{"compound": "InNi2PdCo", "space_group": "P3m1", "method": "GGA-PBEsol", "lowest optical phonon at the zone centre (negative if imaginary) [cm⁻¹]": 107.8}
{"compound": "InAl2N3", "space_group": "Imm2", "method": "GLLB-SC", "calculated band gap [eV]": 3.14}
{"compound": "Pb3AuBa", "space_group": "I4mm", "method": "HSE06", "density of states within about 0.2 eV of the Fermi level [states/eV per atom]": 0.336}
{"compound": "NbO", "space_group": "Pm-3m", "system": "biaxially strained by +1% in the (110) plane", "expt.": "unstrained NbO (NaCl type, Pm-3m): band gap = 0 eV (a metal, no gap)", "method": "r2SCAN+D3(BJ)", "calculated band gap [eV]": 0.00}
{"compound": "C", "space_group": "Fd-3m", "system": "biaxially strained by +1.2% in the (110) plane", "expt.": "unstrained C (diamond, Fd-3m): band gap = 5.3 eV (298 K)", "method": "HSE06", "calculated band gap [eV]": 5.22}
{"compound": "NbTaSi3As", "space_group": "Cm", "method": "GGA-PBEsol", "calculated band gap [eV]": 0.00}
{"compound": "GaCuTeS", "space_group": "Cc", "method": "HSE12s", "hole mass (harmonic mean over directions) [m_e]": 0.337, "shear modulus (Hill average) [GPa]": 31.24, "Young's modulus (Hill average) [GPa]": 80.17, "highest zone-centre vibration of the computed cell [cm⁻¹]": 334.7, "energy of mixing from CuGaS2 and CuGaTe2 in the I-42d structure [meV/atom]": 40.48, "Poisson's ratio (Hill average)": 0.283}
{"compound": "MoTaAlC", "space_group": "P63mc", "method": "HISS+SOC", "volume [Å³ per atom]": 13.5}
{"compound": "Al2MgSe4", "space_group": "Fd-3m", "method": "HSE06", "formation energy [eV per atom]": -1.10}
{"compound": "β-TaNO", "space_group": "P21/c", "system": "+2% biaxial strain in the (001) plane", "expt.": "unstrained TaNO (P21/c): volume = 10.66 Å³/atom (diffraction)", "method": "LDA", "volume [Å³ per atom]": 10.7}
{"compound": "TiCl2", "space_group": "R3m", "method": "HSE06+D3", "lowest optical phonon at the zone centre (negative if imaginary) [cm⁻¹]": 205.7}
{"compound": "Ga2ZnAgLa", "space_group": "I-4m2", "method": "r²SCAN", "volume [Å³ per atom]": 20.3}